C14 Laves phase TiFe2 (P63/mmc) by DFT (PBEsol) (remark: doubtful) → volume per atom 12 A^3/atom [experiment: volume = 13.00 Å³/atom (diffraction)]
rhombohedral intermetallic RuIrNiAl (R3m) by SevenNet-l3i5 (machine-learned potential) → volume per atom 13 A^3/atom
hexagonal gallium phosphide (GaP) (P-6m2) by PET-MAD-S 1.6 (machine-learned potential) → volume per atom 17 A^3/atom [experiment: GaP (F-43m): volume = 20.24 Å³/atom (diffraction)]
tetragonal niobium tungsten oxide (NbWO5) (I4mm) by PET-OMat-S (machine-learned potential) → volume per atom 19 A^3/atom
rhombohedral TiMg2SiO6 (R3), under uniaxial strain of -1% in the [1-100] direction by rigid-ion Morse (force field) → volume per atom 10 A^3/atom
tetragonal potassium magnesium cobalt fluoride (K3MgCo2F9) (P4/mmm) by PBE+U → volume per atom 14 A^3/atom
monoclinic ruthenium palladium nickel silicide (Ru2PdNiSi8) (P2/m) by DFT (PBEsol) → volume per atom 15 A^3/atom
monoclinic Al4B3P7 (Cm), under biaxial strain of +1% in the (001) plane by DFT (PBE) → volume per atom 17 A^3/atom
rock-salt MgSe (Fm-3m), -0.75% uniaxial strain along [110] by r2SCAN meta-GGA → volume per atom 20 A^3/atom
orthorhombic magnesium cadmium oxide (Mg5CdO6) (Cmmm) by DFT (PBEsol) → volume per atom 10 A^3/atom
α-Li2O, external pressure of 1.5 GPa by SevenNet-0 (machine-learned potential) → volume per atom 8 A^3/atom [experiment: Li2O (Fm-3m) at ambient pressure: volume = 8.22 Å³/atom (diffraction)]
trigonal Sc2CaSi2O8 (P-3c1), under biaxial strain of -2.4% in the (0001) plane by PET-OMat-S (machine-learned potential) → volume per atom 15 A^3/atom
monoclinic HfGe2Si3N8 (C2) by SevenNet-0 (machine-learned potential) → volume per atom 11 A^3/atom
rock-salt ScN (Fm-3m), +0.8% biaxial strain in the (001) plane by DFT (PBEsol) → volume per atom 11 A^3/atom [experiment: unstrained ScN (Fm-3m): volume = 11.46 Å³/atom (diffraction)]
tetragonal intermetallic ThCo2Sn2 (P4/nmm), NM calculation by DFT (PBEsol) → volume per atom 19 A^3/atom
tetragonal ZrPbO2Se (P4/mmm), external pressure of 15 GPa by DFT (PBE) (remark: doubtful: the cell may not be fully relaxed) → volume per atom 17 A^3/atom
Cu2InAlSe4 (P-3m1), +0.75% uniaxial strain along [11-20] by PET-MAD-S 1.6 (machine-learned potential) → volume per atom 24 A^3/atom
SnPbGe2 (P-4m2), +0.75% uniaxial strain along [100] by MACE-MPA-0 (machine-learned potential) → volume per atom 30 A^3/atom
tetragonal Ge2HfNbO6 (P4/mmm) by DFT (PBE) → volume per atom 13 A^3/atom
cubic mercury arsenide (Hg3As2) (Pn-3m) by DFT (PBEsol) → volume per atom 27 A^3/atom
orthorhombic ordered Sn0.5Ge0.25Si0.25O2 (Cmmm), under biaxial strain of -1.5% in the (010) plane by MACE-MPA-0 (machine-learned potential) → volume per atom 10 A^3/atom
hexagonal indium copper gallium oxide (InCuGa2O4) (P-6m2), under biaxial strain of +1.6% in the (10-10) plane by DFT (PBEsol) → volume per atom 12 A^3/atom
Pb2SnTiO6 (P4mm), started as P4mm by MACE-MPA-0 (machine-learned potential) → volume per atom 14 A^3/atom
Ga2SeS (R3m), at 6 GPa by PBE+D3(BJ) → volume per atom 20 A^3/atom
cubic strontium aluminum bismuth oxide (Sr2AlBiO6) (Fm-3m) by PET-OMat-S (machine-learned potential) → volume per atom 13 A^3/atom
tetragonal ordered Ga0.8Al0.2P (I-4m2) by DFT-LDA → volume per atom 20 A^3/atom
monoclinic magnesium aluminum tin nitride (MgAl4SnN6) (Cm) by DFT (PBEsol) → volume per atom 11 A^3/atom
Hf2Zr3O10 (R-3m), at 2.5 GPa by SevenNet-0+D3(BJ) (machine-learned potential) → volume per atom 11 A^3/atom
monoclinic indium gallium aluminum antimonide (InGa2Al3Sb6) (Pm) by PET-OMat-S+D3(BJ) (machine-learned potential) → volume per atom 30 A^3/atom
tetragonal HgCu2SiSe4 (I-4), external pressure of 2 GPa by PET-OMat-S (machine-learned potential) → volume per atom 23 A^3/atom
monoclinic In3BAs4 (Pm), under uniaxial strain of +1.5% in the [010] direction by PET-OMat-S (machine-learned potential) → volume per atom 25 A^3/atom
α-PbO2-type SnO2 by DFT (PBE) → volume per atom 12 A^3/atom [experiment: SnO2 (P42/mnm): volume = 11.97 Å³/atom (diffraction)]